Simulation summary

We ran r2SCAN+D3(BJ) on AgAsSe (space group P-3m1, trigonal) and found that its energy of formation is 0.09 eV/atom. We ran DFT (r2SCAN) on TiIrBi (space group F-43m, cubic) and found that its energy of formation is -0.58 eV/atom. We ran MS-B86bl on InAlBAs3 (space group Cm) (remark: doubtful: it includes the strain energy of another functional's geometry) and found that its energy of formation is -0.13 eV/atom. When WCu (space group P4/mmm, tetragonal) is calculated with RPA@r2SCAN, the energy of formation is 0.41 eV/atom. We ran DFT (LDA) on ZrTa<sub>2</sub>Rh<sub>9</sub> (space group P-3m1, trigonal) (remark: doubtful: it includes the strain energy of another functional's geometry) and found that its energy of formation is -0.65 eV/atom. When GeS2 (P21/c) is measured, the formation enthalpy is -125 kJ/mol (at 298 K, by fluorine bomb calorimetry). When GeS2 (space group P21) is calculated with PET-MAD-S 1.6 (machine-learned potential), the energy of formation is -0.32 eV/atom. When CoNi<sub>5</sub> (space group P-6m2, hexagonal) is calculated with DFT (r2SCAN), the energy of formation is 0.02 eV/atom. We ran DFT-PBEsol on Mg<sub>4</sub>Pd<sub>6</sub>SbAs (space group C2/m, monoclinic) and found that its energy of formation is -0.62 eV/atom. We ran OFR2 on W<sub>2</sub>CuRuIr<sub>2</sub>Rh<sub>2</sub> (space group C222, orthorhombic) (remark: doubtful: it includes the strain energy of another functional's geometry) and found that its energy of formation is -0.16 eV/atom. We ran DFT-PBEsol on β-CuCNS (space group R3m, rhombohedral) and found that its energy of formation is 0.14 eV/atom. We ran OFR2 on SnPbSi (space group Imm2, orthorhombic) (remark: doubtful: it includes the strain energy of another functional's geometry) and found that its energy of formation is 0.27 eV/atom. When AuCoP (space group F-43m, cubic) is calculated with r2SCAN+rVV10, the energy of formation is 0.11 eV/atom. When LaPdInGa2 (space group I-4m2) is calculated with BEEF-vdW, the energy of formation is -0.61 eV/atom. When KAgPCl<sub>6</sub> (space group C2, monoclinic) is calculated with r2SCAN+SOC, the energy of formation is -0.94 eV/atom. When HgSc2SeTe3 (space group P1) is calculated with PET-OMat-S (machine-learned potential), the energy of formation is -0.81 eV/atom. We ran DFT (r2SCAN) on MgZnTe<sub>2</sub> (space group P-31m, trigonal) and found that its energy of formation is -0.58 eV/atom. When SrRh<sub>2</sub>Sn<sub>2</sub> (space group I4/mmm, tetragonal) is calculated with PET-OMAD-S (machine-learned potential), the energy of formation is -0.61 eV/atom. When BaZnAsF (space group P4/nmm, tetragonal) is calculated with rev-vdW-DF2 (remark: doubtful: it includes the strain energy of another functional's geometry), the energy of formation is -1.92 eV/atom. We ran DFT-PBEsol on YZrSb<sub>2</sub> (space group R-3m, rhombohedral) and found that its energy of formation is -0.92 eV/atom. When HfTe (space group P-6m2) is calculated with DFT (LDA), the energy of formation is -0.80 eV/atom. We ran BEEF-vdW on Ti2Pt (space group I4/mmm) and found that its energy of formation is -0.67 eV/atom. When MgScInGa (space group Pmmm) is calculated with AM05, the energy of formation is -0.42 eV/atom. We ran r2SCAN+SOC on WMoGe<sub>4</sub> (space group C2/m, monoclinic) and found that its energy of formation is 0.02 eV/atom. When Au<sub>2</sub>AgPd<sub>2</sub>Sn (space group P-4m2, tetragonal) is calculated with DFT-PBEsol, the energy of formation is 0.02 eV/atom. When KGaH<sub>2</sub> (space group Cmcm, orthorhombic) is calculated with LAK (remark: doubtful: it includes the strain energy of another functional's geometry), the energy of formation is -0.35 eV/atom. We ran DFT-PBEsol on BiBrI5InK2 (space group No. 1) and found that its energy of formation is -1.07 eV/atom. We ran DFT-PBEsol on CaZn<sub>2</sub>GaSi (space group I4mm, tetragonal) and found that its energy of formation is -0.37 eV/atom. We ran HSE06+D3(BJ) on Ta<sub>4</sub>Te<sub>5</sub>Se<sub>3</sub> (space group Cm, monoclinic) and found that its energy of formation is -0.58 eV/atom. We ran PET-MAD-S 1.6 (machine-learned potential) on Ti<sub>2</sub>PdN (space group P6<sub>3</sub>/mmc, hexagonal) and found that its energy of formation is -1.30 eV/atom. In experiments on MgGeO3 (phase not stated), the formation enthalpy is -1208.3 kJ/mol (298 K). We ran RPA@r2SCAN on post-perovskite magnesium metagermanate and found that its energy of formation is -2.28 eV/atom. When nickel stannate (space group R-3, rhombohedral) is calculated with hybrid DFT (HSE06), the energy of formation is -1.56 eV/atom. We ran DFT-PBEsol on Ga<sub>3</sub>AlP<sub>2</sub>As<sub>2</sub> (space group Amm2, orthorhombic) and found that its energy of formation is -0.39 eV/atom.